Simulation summary

Crystal & Symmetry & Case & measured & Method & Remark & Result \\
\hline
C & - & two-dimensional (2D) nanosheet & - & DFT (PBEsol) & - & mean 2D Young's modulus 342.5 N/m \\
Co$_{2}$PbV & No. 225 & - & - & DFT (PBE) & - & formation enthalpy 0.3 eV/atom \\
tetragonal AgInS$_{2}$ & - & -3% (110) biaxial strain, out-of-plane dimension fixed & - & r2SCAN meta-GGA & - & average distance from each atom to its closest neighbor 2.455 Å; shortest Ag nearest-neighbour distance 2.493 Å; distance from silver to the furthest atom in its first coordination sphere 2.508 Å \\
As$_{2}$Bi$_{2}$GaIn$_{3}$ & No. 115 & same cell size and shape as In$_{3}$GaAs$_{2}$Sb$_{2}$ & - & DFT (PBE) & doubtful & elastic stiffness coefficient c$_{44}$ 21.47 GPa; polycrystalline Poisson's ratio ν (Hill average) 0.357; aggregate compressional wave velocity V$_{P}$ 3.309 km s⁻¹; shear sound speed (polycrystalline) 1.560 km s⁻¹; Debye temperature Θ$_{D}$ from the average sound velocity 165.6 K \\
C$_{4}$GeSi$_{3}$ & No. 156 & same cell size and shape as PbSi$_{3}$C$_{4}$ & - & GFN1-xTB (tight binding) & - & elastic stiffness coefficient c$_{33}$ 309.3 GPa; elastic stiffness coefficient c$_{44}$ 99.62 GPa \\
Br$_{2}$HfN$_{2}$Zr & - & two-dimensional (2D) nanosheet, uniaxial strain ε$_{yy}$ = +1.5%, y in-plane and ⊥ shortest lattice vector & - & DFT (PBE) & - & calculated band-gap energy 1.8 eV \\
BiF$_{10}$P & No. 2 & biaxially strained by +2% in the (010) plane & - & PBE+D3(BJ) & - & length of lattice vector a 5.292 Å; cell length b 5.352 Å; c-axis length 7.518 Å; density ρ 3.829 g/cm³; average distance from each atom to its closest neighbor 1.789 Å; shortest Bi nearest-neighbour distance 1.986 Å \\
MnP$_{2}$V & No. 164 & same cell size and shape as MnVAs$_{2}$ & - & AM05 & - & magnetic moment 0.7 μ_B/atom \\
HgO$_{4}$S & No. 216 & - & - & DFT-LDA & - & m$_{e}$* 0.47 m_0 \\
As$_{4}$Fe$_{3}$Mg$_{3}$ & No. 215 & - & - & DFT (PBEsol) & not the ground state & spin polarisation near the Fermi level -36.99 %; max. atomic spin moment m$_{s}$ 1.341 μB \\
Al$_{3}$CoIrPt & No. 99 & - & - & MACE-MPA-0 (machine-learned potential) & doubtful: it relaxed to a cell whose proportions differ from the given one's by over 8% & lowest ω$_{opt}$(Γ) (< 0 if imaginary) 66.51 1/cm \\
NbV2MoS6 & R3 & +0.5% biaxial strain in the (0001) plane & - & DFT (PBE) & - & DOS within ~0.2 eV of E$_{F}$ 0.616 states/eV per atom; spin polarisation near the Fermi level 18.41 %; max. atomic spin moment m$_{s}$ 0.796 μB \\
3C-CSi & No. 216 & biaxially strained by -2% in the (001) plane & unstrained CSi (3C (zinc blende), F-43m): highest zone-centre phonon = 797.5 cm⁻¹ (292 K, FTIR reflectance) & SCAN & without LO-TO splitting & highest phonon wavenumber at q = 0 (without LO–TO splitting) 820 1/cm \\
hexagonal GaS & - & biaxially strained by -1.5% in the (0001) plane & unstrained GaS (P63/mmc): volume = 21.57 Å³/atom (diffraction) & r2SCAN+D3(BJ) & - & V/N 21 A^3/atom \\
AlInO$_{3}$ & No. 167 & - & - & PBE0@PBE & - & calculated direct gap E$_{g}$,dir 4.413 eV \\
BaFeH$_{6}$Sr & No. 216 & - & - & HSE06 hybrid DFT & - & calculated band-gap energy 3.1 eV \\
F$_{6}$K$_{2}$Pd & No. 225 & - & - & DFT (PBEsol) & - & m$_{e}$* 1.98 m_0 \\
CuNbO$_{2}$S & No. 9 & - & - & DFT (PBEsol) & - & calculated direct gap E$_{g}$,dir 0.457 eV \\
BaO$_{12}$P$_{4}$Sr & No. 10 & [100], [010] shear strain component = +0.75% & - & PET-OMat-S (machine-learned potential) & - & E$_{strain}$ 0.219 meV/atom; shear stress σ$_{s}$ 0.839 GPa \\
BaO$_{6}$SrTi$_{2}$ & No. 6 & - & - & DFT (PBEsol) & - & shortest Sr nearest-neighbour distance 2.653 Å; distance from strontium to the furthest atom in its first coordination sphere 2.861 Å \\
CaFe$_{2}$OS$_{2}$ & No. 59 & - & - & DFT-LDA & doubtful: it includes the strain energy of another functional's geometry & formation enthalpy -1.3 eV/atom \\
WMo3Te8 & Pmm2 & - & - & HSE06@PBE & - & calculated direct gap E$_{g}$,dir 1.290 eV \\
MoNb$_{2}$O$_{8}$W & No. 35 & - & - & PET-OMat-S (machine-learned potential) & doubtful: it relaxed to a cell whose proportions differ from the given one's by over 8% & V/N 13 A^3/atom \\
Hf2TiVN4 & Cmmm & -1% biaxial strain in the (001) plane & - & DFT (PBEsol) & - & DOS within ~0.2 eV of E$_{F}$ 0.428 states/eV per atom; spin polarisation near the Fermi level -2.57 %; max. atomic spin moment m$_{s}$ 1.089 μB; E$_{strain}$ 3.929 meV/atom; average in-plane stress (σ$_{xx}$ + σ$_{yy}$)/2 (tensile > 0) -5.940 GPa \\